Formula & Space group & Case & expt. & Method & Remark & Result \\
\hline
rhombohedral NbSSe & R3m & - & - & PBE+D3(BJ) & - & density ρ 5.738 g/cm^3; ⟨dNN⟩ 2.506 Å; lattice parameter a 3.359 Å; lattice parameter c 18.12 Å; average nearest-neighbor distance at the 6-coordinate Nb site 2.530 Å \\
cubic potassium tantalum vanadium oxide (K2TaVO6) & Fm-3m & - & - & HSE06 & - & theoretical bandgap 1.9 eV \\
rhombohedral magnesium cadmium tin oxide (MgCdSn2O6) & R3 & pressurized to 16 GPa & - & HSEsol & - & theoretical bandgap 3.6 eV \\
rhombohedral scandium copper selenide (ScCu3Se3) & R-3 & - & - & vdW-DF-cx & - & theoretical bandgap 1.0 eV \\
monoclinic MgSnGe2Sb4 & Cm & - & - & LDA & - & N(E) within ~0.2 eV of EF 0.396 states/eV per atom \\
triclinic AgGaSSe & P1 & ordered, space group P1, 67% unlike pairs & - & PBE & - & density ρ 4.994 g/cm^3; ⟨dNN⟩ 2.420 Å \\
bcc Fe & Im-3m & - & C12 135 GPa (bcc), C44 117 GPa (single crystal, 298 K), ordered moment 2.2 μB (for Fe, neutron scattering) & PBE & - & elastic stiffness c12 150.6 GPa; elastic stiffness c44 105.8 GPa; max. atomic spin moment ms 2.206 Bohr magnetons \\
trigonal WMo3S4Se4 & P3m1 & uniaxial strain ε = -1.5% along [11-20] & - & PET-MAD-S 1.6+D3(BJ) (machine-learned potential) & - & energy difference ΔE with respect to the unstrained lattice 2.726 meV per atom; longitudinal stress in uniaxial tension (+) or compression (−) -3.016 GPa \\
monoclinic hafnium zirconium titanium nitride (Hf3ZrTi2N6) & Pm & -0.75% (001) biaxial strain & - & PET-OMAD-S (machine-learned potential) & - & energy difference ΔE with respect to the unstrained lattice 1.554 meV per atom; ⟨σ∥⟩ (tension positive) -3.094 GPa \\
monoclinic W2Mo2S7Se & Pm & uniaxial strain ε = -1% along [010] & - & GFN1-xTB (tight binding) & - & electron band mass 0.82 m0 \\
tetragonal barium indate & I4/mmm & - & - & PBEsol & - & ΔHf -1.9 eV atom⁻¹ \\
cubic barium aluminum tantalate & Fm-3m & - & - & PBE & - & theoretical bandgap 3.6 eV \\
ScGe2SbTe5 & P3m1 & -2.4% biaxial strain in the (0001) plane & - & GW (G₀W₀@PBE) & - & theoretical direct gap Eg,dir 0.544 eV \\
corundum-type indium(III) oxide & - & +3.6% (0001) biaxial strain & - & PW91 & doubtful & mh* (harmonic average over directions) 2.567 m0 \\
hexagonal PtSn & - & uniaxial strain ε = +1% along [1-100] & unstrained PtSn (P63/mmc): volume 19.81 Å³/atom (diffraction) & MACE-MPA-0 (machine-learned potential) & - & average volume per atom 21 A^3/atom \\
trigonal tantalum vanadium telluride (Ta3VTe8) & P3m1 & - & - & PBE & - & N(E) within ~0.4 eV of EF 0.652 states/eV per atom; spin polarization near the Fermi level -5.03 %; max. atomic spin moment ms 1.144 Bohr magnetons \\